Bi2Sb4Se6Te3 (space group C2/m); PBE0@PBE; theoretical minimum direct band gap 1.269 eV
K3P (space group P6_3/mmc), (0001)-oriented surface, 15.2 Å thick; HSE; theoretical minimum direct band gap 0.819 eV
ScInCu2O4 (space group P-3m1), (11-20)-oriented surface, 4.9 Å thick; HSE; theoretical minimum direct band gap 1.699 eV
Ge2N2O (space group Cmc2_1), (010)-oriented surface, 11.7 Å thick; HSE06@PBE; theoretical minimum direct band gap 2.884 eV
sphalerite-type CdSe, (110)-oriented surface, 8.6 Å thick; RPBE; theoretical minimum direct band gap 1.499 eV; vs measured: bulk CdSe (zincblende, F-43m): band gap = 1.7 eV (300 K)
ordered In0.8Al0.2As (space group Cm), (010)-oriented surface, 4.3 Å thick; r²SCAN; theoretical minimum direct band gap 1.965 eV
Bi2ZnTe4 (space group R-3m), atomically thin sheet, 2 ML; HSE; theoretical minimum direct band gap 0.913 eV
Ge4S2SeTe (space group Pm); HSE06@PBE; theoretical minimum direct band gap 0.513 eV
Al2GaAs2P (space group Cm); HSE06@PBE; theoretical minimum direct band gap 2.292 eV
HfSSe (space group P3m1), atomically thin sheet, 3 ML; LDA; theoretical minimum direct band gap 1.477 eV
cubic GaP, (110)-oriented surface, 3.9 Å thick; HSE06@PBE; theoretical minimum direct band gap 2.821 eV; vs measured: bulk GaP (F-43m): smallest direct gap = 2.9 eV (0 K)
HfS2 (space group P6_3mc), atomically thin sheet, 2 ML; PBE+D3(BJ); theoretical minimum direct band gap 2.009 eV
CdS (space group P6_3/mmc), (10-10)-oriented surface, 9.9 Å thick; GGA-PBEsol; theoretical minimum direct band gap 0.667 eV; vs measured: bulk CdS (P63mc): band gap = 2.5 eV
KBiS2 (space group R-3m); GGA-PBEsol; theoretical minimum direct band gap 1.680 eV; vs measured: KBiS2 (alloy, Fm-3m): band gap = 1.23 eV (diffuse reflectance)
SrHBr (space group P4/nmm), (100)-oriented surface, 8.4 Å thick; HSE06@PBE; theoretical minimum direct band gap 4.840 eV
ordered Ga0.75Al0.25N (space group P3m1), (11-20)-oriented surface, 8.0 Å thick; HSE06@PBE; theoretical minimum direct band gap 3.015 eV; vs measured: Ga0.75Al0.25N (alloy, P63mc): band gap = 3.95 eV (film, 106 nm, 300 K, spectroscopic ellipsometry)